Calculated properties

Calculations on intermetallic NiIn₂ (space group Fm-3m) with DFT (r2SCAN) yield an average volume per atom of 19.5 Å^3/atom.

Calculations on WTaC2 (space group Pmm2) with HISS yield an average volume per atom of 10.7 Å^3/atom.

Calculations on intermetallic Ti₃MoIr₂ (space group Cmmm) (+1% biaxial strain in the (001) plane) with HISS yield an average volume per atom of 14.9 Å^3/atom.

Calculations on SrGeTeO₆ (space group P312) with DFT-PBEsol yield an average volume per atom of 13.5 Å^3/atom. In experiments on it, the volume is 13.34 Å³/atom (diffraction).

With AM05, we obtain for Rh5Ni (space group P4/mmm) (+2% uniaxial strain along [001]) an average volume per atom of 13.0 Å^3/atom.

Calculations on NaAgHgSiSeTe3 (space group P1) with PBEsol+D3 yield an average volume per atom of 27.8 Å^3/atom.

Calculations on Ca2In3GaTe8 (space group Pm) with DFT (r2SCAN) yield an average volume per atom of 34.2 Å^3/atom.

With hybrid DFT (HSE06), we obtain for intermetallic ScIrCoGa (space group F-43m) an average volume per atom of 14.1 Å^3/atom.

Calculations on Rb₂GeCl₅Br (space group I4mm) with hybrid DFT (HSE06) yield an average volume per atom of 29.9 Å^3/atom.

Calculations on 3R-MoTe₂ (-1.5% biaxial strain in the (0001) plane) with r2SCAN+rVV10 yield an average volume per atom of 25.4 Å^3/atom. When unstrained MoTe2 (P63/mmc) is measured, the volume is 24.96 Å³/atom (diffraction).

With DFT (r2SCAN), we obtain for intermetallic W₃Cu (space group Immm) an average volume per atom of 15.0 Å^3/atom.

With DFT (r2SCAN), we obtain for ordered Mg₀.₅Zn₀.₅S (space group Pna2₁) an average volume per atom of 21.1 Å^3/atom.